Benchmark for C2H6ClN5 (P212121)

Volume: calculated: r²SCAN+rVV10 9.71 Å³/atom | measured: 11.10 Å³/atom (233 K, diffraction); 10.23 Å³/atom (293 K, diffraction)